Calculated properties

Task: estimate the DFT-PBEsol result for ordered In0.4Ga0.2Al0.4N in I-4m2 (remark: doubtful).
Answer: mean high-frequency relative permittivity 6.713 and long-wavelength refractive index n_∞ averaged over polarisation directions 2.591

Q: What does DFT-PBEsol give for Ga2B3N3P2 in I-4m2 (remark: doubtful: it relaxed to a cell whose proportions differ from the given one's by over 8%)?
A: The electronic density of states near the Fermi level (within about 0.2 eV) is 0.274 states/eV per atom.

Q: What does DFT-PBEsol give for Mo2WCo3AlGe2 in Pm?
A: The electronic density of states near the Fermi level (within about 0.2 eV) is 1.110 states/eV per atom.

Q: What does DFT (r2SCAN) give for Mg2In3 in R-3m?
A: The enthalpy of formation is -0.1 eV atom⁻¹.

Q: What does DFT (r2SCAN) give for Cu2CdSnSeTe3 in Cm ([100] axis strained uniaxially by -3%)?
A: The strain energy is 4.963 meV atom⁻¹ and the uniaxial stress (+ tensile, − compressive) is -1.814 GPa.

Task: estimate the DFT (r2SCAN) result for hexagonal cadmium(II) selenide (applied [0001]–[11-20] shear of +2.25%).
Answer: calculated band-gap energy 1.1 eV
Experiment gives unstrained CdSe (P63mc) a band gap of 1.7 eV (bulk).

Task: estimate the DFT (r2SCAN) result for theta-Al2Cu in I4/mcm.
Answer: compression modulus 114 GPa
Measurements on it find a bulk modulus of 113.4 GPa (4.2 K, ultrasonic pulse-echo).

Q: What does DFT (r2SCAN) give for SrPd4O8 in R-3m ((0001) plane strained biaxially by +3%) (remark: doubtful: the average over energy may be far from the value at the Fermi level itself, and can even change the other way)?
A: The electronic density of states near the Fermi level (within about 0.4 eV) is 0.732 states/eV per atom.